First-principles data

Calculations on Pb$_{2}$ZrTiO$_{6}$ (PZT 50/50) (Cm) (-3% biaxial strain parallel to (010)) with MACE-MPA-0 (machine-learned potential) (remark: doubtful) yield a volume per atom of 13.8 Å^3/atom. With SOGGA, we obtain for LaCeIr$_{2}$Ga$_{6}$ (Amm2) (+2% biaxial strain parallel to (001)) a volume per atom of 19.1 Å^3/atom. Calculations on RbZn4P2As (P4/mmm) with DFT (PBEsol) yield a volume per atom of 20.7 Å^3/atom. Calculations on Nb3Ru4Cu (I4/mmm) with optB88-vdW yield a volume per atom of 15.3 Å^3/atom. Calculations on BaZnOPo (P6$_{3}$mc) with DFT (r2SCAN) yield a volume per atom of 27.2 Å^3/atom. Experiment gives MoN (P63mc) a volume of 10.01 Å³/atom (diffraction). Calculations on MoN (P63/mmc) with hybrid DFT (HSE06) yield a volume per atom of 9.8 Å^3/atom. Calculations on NbAuLi (Cmme) (at 6 GPa) with PET-OMat-S (machine-learned potential) yield a volume per atom of 15.4 Å^3/atom. Experiment gives VCoSi (Pnma) a volume of 12.23 Å³/atom (293 K, diffraction). With DFT-LDA, we obtain for VCoSi (F$\bar{4}$3m) a volume per atom of 12.6 Å^3/atom. Calculations on BaCa3H4N4 (I4mm) with DFT (PBEsol) yield a volume per atom of 12.9 Å^3/atom. With DFT (r2SCAN), we obtain for Ba$_{2}$Sr$_{2}$Ti$_{2}$Se$_{7}$S (P1) a volume per atom of 30.3 Å^3/atom. Calculations on MgCdHg$_{3}$O$_{5}$ (P1) with DFT-LDA yield a volume per atom of 15.3 Å^3/atom. With PET-OMat-S+D3(BJ) (machine-learned potential), we obtain for ordered CdS$_{0.375}$Se$_{0.625}$ (R3m) a volume per atom of 27.3 Å^3/atom. With MACE-MPA-0+D3(BJ) (machine-learned potential), we obtain for LaSeO$_{3}$Cl (P2$_{1}$/m) a volume per atom of 23.2 Å^3/atom. Calculations on Zn$_{6}$Te$_{5}$S (Cm) with r2SCAN+D3(BJ) yield a volume per atom of 26.8 Å^3/atom. Calculations on SrAg$_{2}$SiS$_{4}$ (I222) with optB88-vdW yield a volume per atom of 22.4 Å^3/atom. With PET-OMAD-S (machine-learned potential), we obtain for CsKScBiTe4 (P2/m) a volume per atom of 35.5 Å^3/atom. Calculations on In2NP (P3m1) (-0.75% biaxial strain in the (0001) plane) with DFT (r2SCAN) yield a volume per atom of 20.1 Å^3/atom. When Zr0.5Ti0.5Se2 (P2/m) is measured, the volume is 23.13 Å³/atom (diffraction). Calculations on ordered Zr$_{0.5}$Ti$_{0.5}$Se$_{2}$ (P$\bar{1}$) with GFN1-xTB (tight binding) yield a volume per atom of 20.5 Å^3/atom. Calculations on FeRhAl$_{2}$ (P4/mmm) with MACE-MPA-0 (machine-learned potential) yield a volume per atom of 12.6 Å^3/atom. With PBEsol+U, we obtain for Tl$_{2}$CdZnF$_{6}$ (P4/mmm) (at p = 2 GPa) a volume per atom of 15.0 Å^3/atom. With r2SCAN+D3(BJ), we obtain for TaPt (P4/nmm) (+3% biaxial strain parallel to (100)) a volume per atom of 16.8 Å^3/atom. In experiments on Cu3SbS4 (I-42m), the volume is 19.49 Å³/atom (diffraction). Calculations on Cu$_{3}$SbS$_{4}$ (P$\bar{4}$3m) with hybrid DFT (HSE06) yield a volume per atom of 19.6 Å^3/atom. With PET-OMat-S (machine-learned potential), we obtain for AgAuAl2O4 (P-6m2) (+2% uniaxial strain along [0001]) a volume per atom of 11.5 Å^3/atom. With MACE-MPA-0 (machine-learned potential), we obtain for Ir$_{2}$In$_{2}$B (Immm) (at p = 4.5 GPa) a volume per atom of 15.8 Å^3/atom. Experimentally, unstrained BeSiN2 (Pna21) has a volume of 8.36 Å³/atom (diffraction). Calculations on chalcopyrite BeSiN2 (I-42d) (+0.75% biaxial strain in the (100) plane) with PET-OMat-S (machine-learned potential) yield a volume per atom of 8.6 Å^3/atom. With DFT (r2SCAN), we obtain for Ga$_{2}$TaNbO$_{8}$ (Cmmm) a volume per atom of 10.9 Å^3/atom. In experiments on unstrained ScAlO3 (Pnma), the volume is 9.30 Å³/atom (293 K, diffraction). With DFT (PBEsol), we obtain for ScAlO3 (P21/m) (+3% biaxial strain in the (100) plane) a volume per atom of 12.1 Å^3/atom. Calculations on VCu7 (Fm-3m) with DFT (PBEsol) yield a volume per atom of 11.8 Å^3/atom. Calculations on TiCoMo (Imma) with hybrid DFT (HSE06) yield a volume per atom of 14.2 Å^3/atom. Calculations on SiCO$_{2}$Cl (C2/m) with r2SCAN+rVV10 yield a volume per atom of 17.9 Å^3/atom. With DFT (PBEsol), we obtain for Lu4S (R-3m) a volume per atom of 24.9 Å^3/atom. Calculations on Zr$_{2}$PdAu (P4/mmm) with DFT (r2SCAN) yield a volume per atom of 18.9 Å^3/atom.